{"compound": "Ge2MoO6", "space_group": "C2/c", "system": "(100) surface, ending in half a plane of O over Ge, half a plane of O and O, from the bulk band edges", "method": "r2SCAN+U", "ionization potential [eV]": 6.83}
{"compound": "BaF10Te2(1 0 0) surface", "space_group": "#15", "system": "F termination above F and Te, from the bulk band edges", "method": "r2SCAN+rVV10", "ionization potential [eV]": 7.70}
{"compound": "BaCaSi(0 0 1) surface", "space_group": "#62", "system": "Ba termination above Si, from the bulk band edges", "method": "r2SCAN", "ionization potential [eV]": 2.15}
{"compound": "C2Sr-II(1 0 -1) surface", "space_group": "#15", "system": "C termination above Sr, from the bulk band edges", "method": "HSE06", "ionization potential [eV]": 5.88}
{"compound": "BaCu2S2(0 0 1) surface", "space_group": "#139", "system": "a half layer of Ba termination above S, from the bulk band edges", "method": "r2SCAN", "remark": "The ionisation energy lies outside the usual range, so it may be wrong", "ionization potential [eV]": 1.11}
{"compound": "alpha-B", "space_group": "R-3m", "system": "(10-11) surface, ending in B over B and 2 B, from the bulk band edges", "method": "HSE06", "ionization potential [eV]": 5.12}
{"compound": "Cr2O8RbSc(10-10) surface", "space_group": "#164", "system": "O (out of CrO2) termination above CrO (out of CrO2) and 2 O, from the bulk band edges", "method": "HSE06", "ionization potential [eV]": 9.77}
{"compound": "Ba2CaMoO6", "space_group": "Fm-3m", "system": "(111) surface, ending in half a plane of Ca over Ba, from the bulk band edges", "method": "r2SCAN", "ionization potential [eV]": 3.32}
{"compound": "O4SrY2(0 0 1) surface", "space_group": "#63", "system": "O termination above Y, from the bulk band edges", "method": "r2SCAN", "ionization potential [eV]": 5.47}
{"compound": "perovskite O3SnSr(0 1 0) surface", "space_group": "#62", "system": "O termination above Sn, from the bulk band edges", "method": "HSE06", "ionization potential [eV]": 6.89, "experimental value": "O3SnSr (Pnma): ionisation energy = 7.923 eV (film, 11 nm, in situ UPS)"}
{"compound": "SeSr3Te2(10-11) surface", "space_group": "#164", "system": "a half layer of Sr termination above Te, Sr and Se, from the bulk band edges", "method": "HSE06", "ionization potential [eV]": 4.49}
{"compound": "MgNb2O4(0 1 0) surface", "space_group": "#57", "system": "a half layer of Mg termination above 2 O, from the bulk band edges", "method": "HSE06", "ionization potential [eV]": 2.87}
{"compound": "InO14P4Sb(0 0 1) surface", "space_group": "#33", "system": "O termination above O and O, from the bulk band edges", "method": "HSE06", "ionization potential [eV]": 11.24}
{"compound": "InSTe(0 0 1) surface", "space_group": "#14", "system": "InSTe termination above InSTe, from the bulk band edges", "method": "r2SCAN+rVV10", "ionization potential [eV]": 5.32}
{"compound": "Cu2S3SeSnZn(1 1 -1) surface", "space_group": "#1", "system": "S termination above CuZn, from the bulk band edges", "method": "r2SCAN", "ionization potential [eV]": 5.62}
{"compound": "Na2Mn3Cl8", "space_group": "R-3m", "system": "(10-11) surface, ending in half a plane of Cl over Mn, from the bulk band edges", "method": "r2SCAN+U", "ionization potential [eV]": 7.17}
{"compound": "BeCe3CrS7(10-11) surface", "space_group": "#173", "system": "S termination above Be, a half layer of S, S and Ce, from the bulk band edges", "method": "r2SCAN", "ionization potential [eV]": 4.61}
{"compound": "K2MoO4(1 0 0) surface", "space_group": "#12", "system": "K termination above O, 2 O, K and MoO, from the bulk band edges", "method": "r2SCAN", "ionization potential [eV]": 5.07}
{"compound": "SrMg2O3", "space_group": "Immm", "system": "(001) surface, ending in Mg over O, from the bulk band edges", "method": "HSE06", "ionization potential [eV]": 5.29}
{"compound": "LiAsO3", "space_group": "C2/c", "system": "(110) surface, ending in O over Li, from the bulk band edges", "method": "HSE06", "ionization potential [eV]": 9.43}
{"compound": "KEr(SO4)2", "space_group": "P21/c", "system": "(021) surface, ending in K (out of KS) over O, O, K, O, S (out of KS) and S, from the bulk band edges", "method": "HSE06", "remark": "4f levels left out", "ionization potential [eV]": 8.15}
{"compound": "Ag2AsPSe4", "space_group": "P1", "system": "(1-10) surface, ending in Se over As, Se and Ag, from the bulk band edges", "method": "HSE06", "ionization potential [eV]": 5.93}
{"compound": "ordered Hg0.5Cd0.5S(01-18) surface", "space_group": "#160", "system": "HgCdS2 termination above HgCdS2, from the bulk band edges", "method": "HSE06", "ionization potential [eV]": 6.28}
{"compound": "BP2Rb3(0 0 1) surface", "space_group": "#15", "system": "Rb termination above P, from the bulk band edges", "method": "HSE06", "ionization potential [eV]": 2.54}